DFT results

- tetragonal Mn1 Se1 [I-4m2, No. 119], -2% biaxial strain in the (110) plane: DFT-PBE net magnetic moment 0.00 μB/atom
- hexagonal Fe1 Ge1 V1 [P-62m, No. 189]: DFT-PBEsol net magnetic moment 0.52 μB/atom
- monoclinic Hf2 K1 O6 Ru1 [C2/m, No. 12]: DFT-PBE net magnetic moment 0.10 μB/atom
- KNaFeF4 [Fmm2]: PBEsol+U net magnetic moment 0.00 μB/atom
- half-Heusler ErNiSb [F-43m, No. 216], -1.5% biaxial strain in the (001) plane: DFT-PBEsol net magnetic moment 0.95 μB/atom
- RuRhCo2 [P3m1], -0.75% biaxial strain in the (0001) plane: DFT-PBE net magnetic moment 0.79 μB/atom
- PdNi3Si6 [R-3m]: DFT-PBE net magnetic moment 0.00 μB/atom
- cubic Bi1 F12 Mn3 [Im-3m, No. 229]: DFT (r2SCAN) net magnetic moment 0.75 μB/atom
- orthorhombic Ba1 O4 Sr1 V1 [Pna21, No. 33]: PBE+U net magnetic moment 0.14 μB/atom
- orthorhombic Cu2 Ge1 Mg2 O8 Si1 [Imm2, No. 44]: DFT-PBEsol net magnetic moment 0.14 μB/atom
- rhombohedral Co2 Cu1 O4 [R3m, No. 160], +3% uniaxial strain along [0001]: revPBE net magnetic moment 0.14 μB/atom
- BaCu3Ru4O12 [Im-3]: LAK net magnetic moment 0.40 μB/atom
- Sb2Sr2MgFe2O8 [I4/mmm]: PBE+D3(BJ) net magnetic moment 0.37 μB/atom
- Ba2MnVO6 [Pmm2]: hybrid DFT (HSE06) net magnetic moment 0.33 μB/atom
- tetragonal perovskite SrRuO3 [I4/mcm, No. 140], +2% uniaxial strain along [001]: DFT-PBE net magnetic moment 0.38 μB/atom; vs lab value: unstrained SrRuO3 (perovskite): saturation moment per atom 0.32 μB (approximate, ground state)
- tetragonal B2 Co5 Cr1 Ta2 [P4/mbm, No. 127]: DFT-PBE net magnetic moment 0.44 μB/atom
- orthorhombic Cd1 O3 V1 [Cmmm, No. 65]: DFT (LDA) net magnetic moment 0.19 μB/atom; vs lab value: Cd1 O3 V1 (Pnma): net moment 0.2 μB/atom (roughly, at 2 K, by SQUID magnetometry, on a polycrystal)
- Li2CoGeO4 [P2/m]: DFT-PBE net magnetic moment 0.38 μB/atom
- orthorhombic Nb1 Se4 V1 [Cmmm, No. 65], +2% biaxial strain in the (001) plane: MS2 net magnetic moment 0.27 μB/atom
- monoclinic Fe1 Nb1 Te4 [P2/m, No. 10]: DFT (LDA) net magnetic moment 0.17 μB/atom
- cubic Ag1 Fe1 In1 Pd1 [F-43m, No. 216], at 8 GPa: DFT-PBE net magnetic moment 0.76 μB/atom
- Mn3FeSiO7 [P63]: DFT (r2SCAN) net magnetic moment 1.53 μB/atom
- trigonal Co1 Fe3 Ni2 [P3m1, No. 156]: WC net magnetic moment 1.36 μB/atom
- Mn3S2Se [I-4m2], -2.4% biaxial strain in the (001) plane: DFT (LDA) (remark: not the ground state) net magnetic moment 2.48 μB/atom
- trigonal Cr1 N3 Nb1 Ti1 [P3m1, No. 156]: TPSS net magnetic moment 0.38 μB/atom
- CrGeO3 [R-3]: DFT (r2SCAN) net magnetic moment 0.00 μB/atom
- LaAgCoGe2 [I-4m2], on the lattice of LaCuCoGe2: DFT-PBEsol net magnetic moment 0.23 μB/atom
- L12 MnPt3 [Pm-3m]: DFT-PBE net magnetic moment 1.05 μB/atom; vs lab value: saturation moment per atom 1.03 μB (Cu3Au type, 77 K)
- rhombohedral Ca7 Ir2 Mn1 O12 [R32, No. 155]: PBE+U net magnetic moment 0.27 μB/atom
- Cr3CuAl2C [Fd-3m]: DFT-PBE net magnetic moment 0.50 μB/atom
- orthorhombic Fe2 Ni3 Pd1 Pt2 [Pmm2, No. 25], -1.5% uniaxial strain along [001]: DFT-PBEsol net magnetic moment 1.15 μB/atom
- LiAuReCl6 [R3]: DFT (r2SCAN) net magnetic moment 0.33 μB/atom